First-principles data

barium magnesium oxide BaMg4O5 (C2/m, monoclinic) / rigid-ion Morse (force field) / bulk modulus: 95 GPa
WHfGe2Si2 (P4mm, tetragonal) / PBEsol / bulk modulus: 165 GPa
TaWRu6 (P4/mmm) / PBEsol / bulk modulus: 321 GPa
Pb2ZnO2Br2 (C2/m) / BEEF-vdW / bulk modulus: 26 GPa
CaPN (P21/m, monoclinic) / r²SCAN / bulk modulus: 78 GPa
lithium calcium iridium hydride LiCaIrH6 (F-43m, cubic) / PBEsol / bulk modulus: 50 GPa
Cu-Al compound CuAl4 (R-3m, rhombohedral) / HSE06 / bulk modulus: 92 GPa
In3BN2SbP (Cm, monoclinic) / PBEsol / bulk modulus: 87 GPa
Ni-Pt-Ag-Bi compound NiPt2Ag3Bi6 (R-3, rhombohedral) / HSE06 / bulk modulus: 75 GPa
francium lanthanum sulfide FrLaS2 (P63/mmc, hexagonal) / PBEsol / bulk modulus: 40 GPa
CdCu2GeS2Te2 (Fmm2, orthorhombic) / PET-MAD-S 1.6 (machine-learned potential) / bulk modulus: 59 GPa
Hf-Sc-In-Al compound HfScInAl (I4/mmm, tetragonal) / HSE06 / bulk modulus: 91 GPa
Ti-Ga-Hg compound Ti4Ga3Hg (I4/mmm, tetragonal) / MACE-MPA-0 (machine-learned potential) / bulk modulus: 126 GPa
germanium(II) telluride (P63/mmc, hexagonal) / PBEsol / bulk modulus: 52 GPa; vs experiment: GeTe (R3m): bulk modulus 36.7 GPa (resonant ultrasound spectroscopy at room temperature)
Mo3Cu (P2/m) / HSE06 / bulk modulus: 244 GPa
Sr2CsSbO (P4/mmm, tetragonal) / MACE-MPA-0 (machine-learned potential) / bulk modulus: 37 GPa